DFT results

C16 CuAl₂, ε_biax = +2.4% in the (100) plane, all other strains zero
functional: EAM (force field)
energy relative to the unstrained cell: 15.01 meV/atom
mean in-plane stress, positive in tension: 6.313 GPa

BiSn₂LaO₆ (R3̄, no. 148)
functional: DFT-r2SCAN
hole mass (harmonic mean over directions): 1.692 m_e

C₄H₅N₃O₂ (P1, no. 1), uniaxially strained by +1.5% along [100]
functional: rVV10
hole mass (harmonic mean over directions): 1.466 m_e

Pb₄GeS₂Se₃ (R3̄m, no. 166)
functional: DFT-PBEsol
volume: 25.9 Å³/atom

Pt₂Ca₃Sr₂ (C2/m, no. 12)
functional: DFT-PBEsol
volume: 30.0 Å³/atom

AgCo (P4/nmm, no. 129), lattice fixed to that of CoPt
functional: PBEsol+SOC
net magnetic moment: 0.78 μB/atom

CrB-type MnB, (001) biaxial strain, ε = +3%
functional: DFT-r2SCAN
theoretical band gap: 0.00 eV
experimental value: unstrained MnB (Pnma): band gap = 0 eV (a metal, no gap)

ZrTiSi3 (Cmmm)
functional: PET-OMat-S (machine-learned potential)
lowest optical phonon at the zone centre (negative if imaginary): 84.96 cm⁻¹

Al₃Fe₂ (P3̄m1, no. 164)
functional: TASK
remark: not the ground state
net magnetic moment: 0.88 μB/atom

Sb₂O₂Te (I4/mmm, no. 139)
functional: SCAN+rVV10
formation energy: -0.84 eV/atom

GaAgP₂Se₆ (P3̄1c, no. 163), (0001) biaxial strain, ε = -0.5%
functional: rev-vdW-DF2
remark: doubtful
hole mass (harmonic mean over directions): 0.982 m_e

C₆Cl₂N₄S₂ (P2₁/c, no. 14), at a pressure of 4 GPa
functional: rVV10
hole mass (harmonic mean over directions): 2.586 m_e

FeGa (Pm3̄m, no. 221)
functional: GAM
remark: doubtful: it relaxed to a cell whose proportions differ from the given one's by over 8%
volume: 13.1 Å³/atom
experimental value: FeGa (R-3m): volume = 13.33 Å³/atom (diffraction)

Zr₅VC₆ (C2/m, no. 12)
functional: PET-MAD-S 1.6 (machine-learned potential)
bulk modulus: 222 GPa

C22F14 (C2/m), at 8 GPa
functional: DD-r²SCANH
theoretical band gap: 3.67 eV
experimental value: C22F14 (P21/c): optical gap = 1.78 eV (film, spectroscopic ellipsometry)

AgScSi₂ (P4/nmm, no. 129)
functional: DFT (LDA)
density of states within about 0.2 eV of the Fermi level: 0.478 states/eV per atom

Y₂Mg₂O₅ (P6₃/mmc, no. 194)
functional: DFT-PBEsol
volume: 14.0 Å³/atom

Zn₄PbTe₅ (I4/mmm, no. 139)
functional: DFT-HSE06
theoretical band gap: 0.00 eV

Y₂Ge₂O₇ (P4₃2₁2, no. 96)
functional: DSH
theoretical smallest direct gap: 7.531 eV

InSiP (R3m)
functional: DFT-HSE06
remark: doubtful
mean electron effective mass: 0.20 m_e

Cu3PSe4 (I-42m)
functional: DFT-r2SCAN
remark: doubtful
mean electron effective mass: 0.07 m_e

Nb2Fe3Mo (R-3m)
functional: r²SCAN+rVV10
volume: 13.5 Å³/atom

BiHfZr2N4 (P2/m)
functional: DFT-HSE06
theoretical band gap: 0.00 eV

Ag₂Sc₃Si₄ (C2/m, no. 12)
functional: SevenNet-l3i5 (machine-learned potential)
formation energy: -0.49 eV/atom

TiRh₁₀Ge₅ (Pm, no. 6)
functional: DFT-r2SCAN
formation energy: -0.57 eV/atom

In3GaTeSe2S (P1)
functional: r²SCAN+D3(BJ)
formation energy: -0.61 eV/atom

AlZn₄Hf₅ (P4/mmm, no. 123)
functional: DFT-r2SCAN
volume: 17.8 Å³/atom

AlNiLa (P6̄2m, no. 189)
functional: vdW-DF2
density of states within about 0.2 eV of the Fermi level: 0.832 states/eV per atom

In₆AuNi₂Pd (Pm, no. 6)
functional: SevenNet-0 (machine-learned potential)
volume: 20.0 Å³/atom

Al₂NbZr₃C₂ (P3m1, no. 156), (0001) biaxial strain, ε = -1%
functional: DFT-HSE06
theoretical band gap: 0.00 eV

stannite Cu2CdGeSe4 (I-42m), -4.5% biaxial strain in the (100) plane
functional: DFT-r2SCAN
remark: doubtful: the gap is so narrow that the bands may be crossed or inverted
theoretical band gap: 0.10 eV
experimental value: unstrained Cu2CdGeSe4 (α, stannite type, I-42m): band gap = 1.2 eV

RhCaP (P4₂/mmc, no. 131)
functional: DFT (LDA)
density of states within about 0.2 eV of the Fermi level: 0.608 states/eV per atom